crystal, space group, system, experimental value, functional, remark, result
Ba3RhVO7, I4mm, -, -, optB88-vdW, -, volume 14.4 Å³/atom
In6Se7, P21/m, +2.4% biaxial strain in the (001) plane, "In6Se7 (P21/m): a = 9.433, b = 4.068 Å (300 K, powder X-ray diffraction, on the paper's own axes)", r²SCAN, -, lattice constant a 9.758 Å; lattice constant b 4.195 Å; lattice constant c 17.51 Å; density 5.872 g/cm³; mean distance to the nearest neighbour 2.726 Å; shortest distance from In to its first shell of neighbours 2.637 Å
WS3, P4/ncc, -, -, PBEsol, -, energy of formation -0.35 eV/atom
tungsten disulfide (WS2), P63/mmc, +1.6% biaxial strain in the (0001) plane, unstrained WS2 (P63/mmc): volume = 17.68 Å³/atom (diffraction), PET-OMAD-S+D3(BJ) (machine-learned potential), -, volume 17.0 Å³/atom
AlB4N3P2, Cm, -, -, GFN1-xTB (tight binding), -, hole mass (harmonic mean over directions) 1.160 m_e
InC6, P6/mmm, -, -, optB88-vdW, -, density of states within about 0.2 eV of the Fermi level 0.240 states/eV per atom
B2 rhodium aluminide, -, -, -, MS2, -, density of states within about 0.2 eV of the Fermi level 0.232 states/eV per atom; mean Fermi velocity 5.972 10⁵ m/s; shear modulus (Hill average) 106.2 GPa; Young's modulus (Hill average) 273.9 GPa; elastic constant C11 327.2 GPa; elastic constant C12 161.0 GPa
NbRh3, Pm-3m, -, -, MACE-MPA-0 (machine-learned potential), without LO-TO splitting, top optical phonon 191 cm-1
RuIr, P4/mmm, +0.75% shear strain between [001] and [110], -, revPBE, -, density of states within about 0.2 eV of the Fermi level 0.958 states/eV per atom; mean Fermi velocity 6.578 10⁵ m/s; energy relative to the unstrained cell 0.642 meV/atom; shear stress 1.960 GPa
SiGe, Cc, -, -, PBEsol, -, lattice constant a 7.861 Å; lattice constant b 15.71 Å; lattice constant c 6.804 Å; density 3.899 g/cm³; mean distance to the nearest neighbour 2.385 Å; β of the conventional cell 125.3 °
In3Cu5O4, Cm, -, -, SevenNet-0 (machine-learned potential), -, lowest optical phonon at the zone centre (negative if imaginary) -26.11 cm⁻¹
MgHgO2, P3m1, -, -, PBE, -, volume 15.0 Å³/atom
NaAsF4, Cmmm, -, -, PET-MAD-S 1.6 (machine-learned potential), without LO-TO splitting, top optical phonon 460 cm-1
ordered ZnS0.75Se0.25, Pm, -, -, Stillinger-Weber (force field), -, volume 20.7 Å³/atom
CuAlI3Br, Cm, at 0.5 GPa, -, PBE+D3(BJ), -, hole mass (harmonic mean over directions) 0.849 m_e
Sc2Ge2Te5, P-3m1, -, -, PBEsol0, -, calculated band gap 1.66 eV